Computed values

At the DFT-r2SCAN level, tetragonal HgTe2Zn (space group P-4m2) shows a unit cell dimension a of 4.471 angstrom, a lattice parameter c of 6.378 angstrom, a theoretical density of 6.789 g/cm³, an avg. NN distance rNN of 2.708 angstrom, a minimum first-shell distance around Hg of 2.829 angstrom and a longest Hg bond length in the first coordination shell of 2.829 angstrom.

At the DFT-r2SCAN level, orthorhombic GeRu2SiY (space group Fmm2) shows a unit cell dimension a of 5.937 angstrom, a unit-cell edge length b of 5.938 angstrom, a lattice parameter c of 9.677 angstrom, a theoretical density of 7.627 g/cm³, an avg. NN distance rNN of 2.530 angstrom and a mean bond length at the Y site for 18-fold coordination of 3.256 angstrom.

Experiment gives unstrained Bi2OS2 (P4/nmm) a = 3.961, c = 13.808 Å (powder XRD). According to HSE06+D3, tetragonal Bi2OS2 (space group P4/nmm) (ε_biax = +3% in the (110) plane) has a unit cell dimension a of 3.969 angstrom, a lattice parameter c of 14.39 angstrom, a theoretical density of 7.303 g/cm³, an avg. NN distance rNN of 2.494 angstrom, a minimum first-shell distance around S of 2.503 angstrom and a longest S bond length in the first coordination shell of 2.890 angstrom.

At the DFT-r2SCAN level, orthorhombic InZnZr2 (space group Cmmm) shows a unit cell dimension a of 6.154 angstrom, a unit-cell edge length b of 8.384 angstrom, a lattice parameter c of 3.142 angstrom, a theoretical density of 7.431 g/cm³ and an avg. NN distance rNN of 3.038 angstrom.

At the DFT-HSE06 level, hexagonal Ga2GeRb2Si (space group P-6m2) shows a unit cell dimension a of 4.222 angstrom, a lattice parameter c of 11.63 angstrom, a theoretical density of 3.801 g/cm³, an avg. NN distance rNN of 2.888 angstrom, a minimum first-shell distance around Ge of 2.437 angstrom and a longest Ge bond length in the first coordination shell of 2.437 angstrom.

At the DFT-r2SCAN level, orthorhombic C3Hf2NTa2 (space group Pmmm) shows a unit cell dimension a of 3.221 angstrom, a unit-cell edge length b of 4.481 angstrom, a lattice parameter c of 6.440 angstrom, a theoretical density of 13.74 g/cm³ and an avg. NN distance rNN of 2.226 angstrom.

According to r2SCAN+D3(BJ), ReMoS3Te (space group P3m1) (at 6 GPa) has a unit cell dimension a of 3.147 angstrom, a lattice parameter c of 12.29 angstrom, a theoretical density of 7.970 g/cm³, an avg. NN distance rNN of 2.432 angstrom, a minimum first-shell distance around Re of 2.333 angstrom and a longest Re bond length in the first coordination shell of 2.333 angstrom.

As measured, PbO2 (β, P42/mnm) has a density of 9.375 g/cm³ (single crystal). According to DFT-HSE06, tetragonal lead(IV) oxide (PbO2) (space group I4/m) has a unit cell dimension a of 11.17 angstrom, a lattice parameter c of 3.349 angstrom, a theoretical density of 7.608 g/cm³ and an avg. NN distance rNN of 2.153 angstrom.

According to DFT-r2SCAN, tetragonal Cd3Mg2Te5 (space group I-4m2) has a unit cell dimension a of 4.622 angstrom, a lattice parameter c of 32.45 angstrom, a theoretical density of 4.905 g/cm³ and an avg. NN distance rNN of 2.815 angstrom.

As measured, GaS (P63/mmc) has a = 3.587 Å (GaS type) and a density of 3.86 g/cm³ (hexagonal (lamellar)). At the r2SCAN+D3(BJ) level, beta-gallium(II) sulfide (space group P6_3/mmc) shows a unit cell dimension a of 3.579 angstrom, a lattice parameter c of 15.50 angstrom, a theoretical density of 3.930 g/cm³, an avg. NN distance rNN of 2.326 angstrom, a minimum first-shell distance around S of 2.326 angstrom and a longest S bond length in the first coordination shell of 2.326 angstrom.

At the r2SCAN+D3(BJ) level, trigonal Cl2Mg2S (space group P-3m1) shows a unit cell dimension a of 3.629 angstrom, a lattice parameter c of 8.763 angstrom, a theoretical density of 2.518 g/cm³ and an avg. NN distance rNN of 2.510 angstrom.

According to DFT-r2SCAN, monoclinic AuBrClINa4 (space group P2/m) (-0.8% uniaxial deformation along [001]) has a unit cell dimension a of 7.300 angstrom, a unit-cell edge length b of 4.238 angstrom, a lattice parameter c of 7.395 angstrom, a theoretical density of 4.083 g/cm³, an avg. NN distance rNN of 2.933 angstrom and a minimum first-shell distance around Au of 3.030 angstrom.

According to DFT-r2SCAN, CuPt-type AlInP2 has a unit cell dimension a of 4.017 angstrom, a lattice parameter c of 19.73 angstrom, a theoretical density of 3.681 g/cm³, an avg. NN distance rNN of 2.410 angstrom, a minimum first-shell distance around P of 2.354 angstrom and a longest P bond length in the first coordination shell of 2.558 angstrom.

As measured, unstrained SiC (hexagonal, P63mc) has a density of 3.21 g/cm³ (293 K). At the r2SCAN+rVV10 level, hexagonal silicon carbide (SiC) (space group P-6m2) (-1% uniaxial deformation along [11-20]) shows a unit cell dimension a of 3.078 angstrom, a lattice parameter c of 6.830 angstrom, a theoretical density of 2.392 g/cm³, an avg. NN distance rNN of 1.770 angstrom, a minimum first-shell distance around C of 1.769 angstrom and a longest C bond length in the first coordination shell of 1.776 angstrom.

According to DFT-r2SCAN, hexagonal C2GaMgV4 (space group P-6m2) has a unit cell dimension a of 2.935 angstrom, a lattice parameter c of 13.39 angstrom, a theoretical density of 5.349 g/cm³ and an avg. NN distance rNN of 2.207 angstrom.

As measured, CaMg2Sb2 (Al2CaSi2 type, P-3m1) at ambient pressure has a density of 3.95 g/cm³ (direct density measurement). As measured, CaMg2Sb2 (P-3m1) at ambient pressure has a = 4.649, c = 7.561 Å (polycrystal, powder X-ray diffraction). According to DFT-PBEsol, CaMg2Sb2 (space group P-3m1) (at 4 GPa) has a unit cell dimension a of 4.537 angstrom, a lattice parameter c of 7.214 angstrom, a theoretical density of 4.290 g/cm³, an avg. NN distance rNN of 2.853 angstrom, a minimum first-shell distance around Mg of 2.784 angstrom and a longest Mg bond length in the first coordination shell of 2.852 angstrom.

According to DFT-r2SCAN, In4Sn (space group C2/m) (+1.5% biaxial strain in the (001) plane) has a unit cell dimension a of 5.674 angstrom, a unit-cell edge length b of 3.543 angstrom, a lattice parameter c of 13.45 angstrom, a theoretical density of 7.101 g/cm³, an avg. NN distance rNN of 3.253 angstrom and a minimum first-shell distance around In of 3.240 angstrom.

According to DFT-r2SCAN, orthorhombic Ag2BaS4V (space group I222) has a unit cell dimension a of 6.602 angstrom, a unit-cell edge length b of 7.078 angstrom, a lattice parameter c of 8.085 angstrom, a theoretical density of 4.679 g/cm³, an avg. NN distance rNN of 2.420 angstrom and a mean bond length at the Ag site for 5-fold coordination of 2.714 angstrom.

At the DFT-r2SCAN level, tetragonal LiScSe4Zn2 (space group I-42m) (at 1 GPa) shows a unit cell dimension a of 5.709 angstrom, a lattice parameter c of 11.71 angstrom, a theoretical density of 4.340 g/cm³, an avg. NN distance rNN of 2.475 angstrom, a minimum first-shell distance around Li of 2.503 angstrom and a longest Li bond length in the first coordination shell of 2.503 angstrom.

At the DFT-r2SCAN level, tetragonal IrNb2Pd (space group P4/mmm) shows a unit cell dimension a of 2.829 angstrom, a lattice parameter c of 7.999 angstrom, a theoretical density of 12.57 g/cm³ and an avg. NN distance rNN of 2.790 angstrom.

According to DFT-r2SCAN, tetragonal MgRh4Zn3Zr4 (space group I4mm) (-1.6% uniaxial deformation along [001]) has a unit cell dimension a of 4.640 angstrom, a lattice parameter c of 18.49 angstrom, a theoretical density of 8.319 g/cm³, an avg. NN distance rNN of 2.715 angstrom, a minimum first-shell distance around Zr of 2.739 angstrom and a longest Zr bond length in the first coordination shell of 3.551 angstrom.

As measured, AgCu2PS4 (Pmn21) has a = 7.632, b = 6.292, c = 6.176 Å (single crystal, 293 K, single-crystal X-ray diffraction, on the paper's own axes). According to DFT-r2SCAN, orthorhombic AgCu2PS4 (space group Pmn2_1) (+2.4% uniaxial deformation along [010]) has a unit cell dimension a of 7.549 angstrom, a unit-cell edge length b of 6.418 angstrom, a lattice parameter c of 6.152 angstrom, a theoretical density of 4.392 g/cm³, an avg. NN distance rNN of 2.187 angstrom and a minimum first-shell distance around Cu of 2.284 angstrom.

At the r2SCAN+rVV10 level, monoclinic H2I2OPb2S (space group Cm) shows a unit cell dimension a of 13.88 angstrom, a unit-cell edge length b of 4.232 angstrom, a lattice parameter c of 8.126 angstrom, a theoretical density of 6.065 g/cm³, an avg. NN distance rNN of 1.950 angstrom and a lattice angle β of the conventional cell of 124.5 °.

According to DFT-r2SCAN, orthorhombic CdMgSSe (space group Pmm2) (ε_biax = +0.8% in the (010) plane) has a unit cell dimension a of 4.206 angstrom, a unit-cell edge length b of 4.162 angstrom, a lattice parameter c of 5.914 angstrom, a theoretical density of 3.974 g/cm³, an avg. NN distance rNN of 2.521 angstrom and a minimum first-shell distance around Mg of 2.475 angstrom.